Calculated properties

GGA-PBEsol predicts that scheelite YNbO<sub>4</sub> (+2% equibiaxial strain in (001)) has an average electron effective mass of 2.04 m0. HSE06 gives double perovskite LiLa<sub>2</sub>NbO<sub>6</sub> (+1.2% equibiaxial strain in (001)) a theoretical band-gap energy of 5.11 eV. HSE06 predicts that UBi<sub>2</sub> (Pnma, no. 62) has a net magnetic moment μ of 0.85 Bohr magnetons per atom. r²SCAN gives NaLi2Rh3Se6 (R-3) an enthalpy of formation of -0.85 eV atom⁻¹. As measured, C28H18N2O2 (P21/c) has a highest zone-centre phonon of 3376 cm⁻¹ (powder, infrared absorption in KBr). rVV10 gives C<sub>28</sub>H<sub>18</sub>N<sub>2</sub>O<sub>2</sub> (P2<sub>1</sub>/c, no. 14) (remark: without LO-TO splitting) an ω<sub>max</sub>(Γ) of 3421 cm-1. GGA-PBEsol predicts that Al3Ga (Pm-3m) has an atomic volume of 16.4 Å³/atom. MACE-MPA-0 (machine-learned potential) gives LaSeBr (Pnma, no. 62) an atomic volume of 27.9 Å³/atom. r²SCAN gives Pb<sub>4</sub>SnS<sub>3</sub>Se<sub>2</sub> (I4/mmm, no. 139) (+2% uniaxial deformation along [110], cell otherwise fixed) a total energy per atom referenced to zero strain of 4.115 meV atom⁻¹ and a uniaxial tensile stress (negative in compression) of 2.362 GPa. HSE06 gives TiCu<sub>2</sub>Zn (P4/mmm, no. 123) (with the lattice vectors of MnCu<sub>2</sub>Zn) an average DOS within approximately ±0.4 eV of the Fermi level of 0.567 states/eV per atom. r²SCAN predicts that NaMg<sub>2</sub>AlSeS<sub>3</sub> (Cm, no. 8) (-1% equibiaxial strain in (010)) has an average electron effective mass of 0.28 m0. BLYP predicts that Cu<sub>5</sub>Fe (Cmmm, no. 65) (remark: doubtful: it includes the strain energy of another functional's geometry) has an enthalpy of formation of 0.16 eV atom⁻¹. rSCAN predicts that Pd<sub>3</sub>Al (Pm-3m, no. 221) has an average DOS within approximately ±0.2 eV of the Fermi level of 0.751 states/eV per atom and a mean Fermi speed of 3.668 10⁵ m/s. r²SCAN predicts that Y<sub>3</sub>Ni<sub>2</sub>MnAl<sub>3</sub> (P-62m, no. 189) (-2.25% equibiaxial strain in (0001)) has a theoretical band-gap energy of 0.00 eV. LDA (VWN) predicts that InGaNSb (Pmmm, no. 47) has a theoretical band-gap energy of 0.00 eV. r2SCANh gives C<sub>5</sub>H<sub>5</sub>Cl<sub>3</sub>Ti (P2<sub>1</sub>/m, no. 11) (under an applied pressure of 1.5 GPa) a theoretical band-gap energy of 3.61 eV. r²SCAN gives La<sub>2</sub>CuIrAs<sub>2</sub>O<sub>2</sub> (P-4m2, no. 115) an enthalpy of formation of -2.00 eV atom⁻¹. r²SCAN predicts that WAg2Ni2 (C2/m) has an average DOS within approximately ±0.2 eV of the Fermi level of 0.368 states/eV per atom. SCAN gives In<sub>2</sub>S (P6<sub>3</sub>/mmc, no. 194) (remark: doubtful) an average DOS within approximately ±0.2 eV of the Fermi level of 0.341 states/eV per atom. GGA-PBEsol predicts that Li2CuSbS4 (Pc) (+1% biaxial strain in the (001) plane) has a median photon energy hν for optical transitions of 4.037 eV, a total energy per atom referenced to zero strain of 0.747 meV atom⁻¹ and a direction-averaged in-plane stress σ<sub>ip</sub> (positive for tension) of 0.657 GPa. AM05 gives LaAlF<sub>6</sub> (Fm-3m, no. 225) (uniaxially strained by -1% along [110]) an atomic volume of 17.9 Å³/atom. GGA-PBEsol predicts that Ta<sub>2</sub>MoWCo<sub>8</sub> (P-4m2, no. 115) has an enthalpy of formation of -0.13 eV atom⁻¹. HSE12+SOC gives NbCu<sub>3</sub>Al<sub>2</sub> (P6<sub>3</sub>/mmc, no. 194) a theoretical band-gap energy of 0.00 eV. HSE06 predicts that Ca3SiO (Pnma) (+1% biaxial strain in the (010) plane, other dimensions held) has a mean nearest-neighbor separation of 2.526 Å, a min. O–1NN distance of 2.369 Å and a maximum first-shell bond length around oxygen of 2.390 Å. HSE06 gives AgTePSe (R3m, no. 160) a theoretical band-gap energy of 0.33 eV.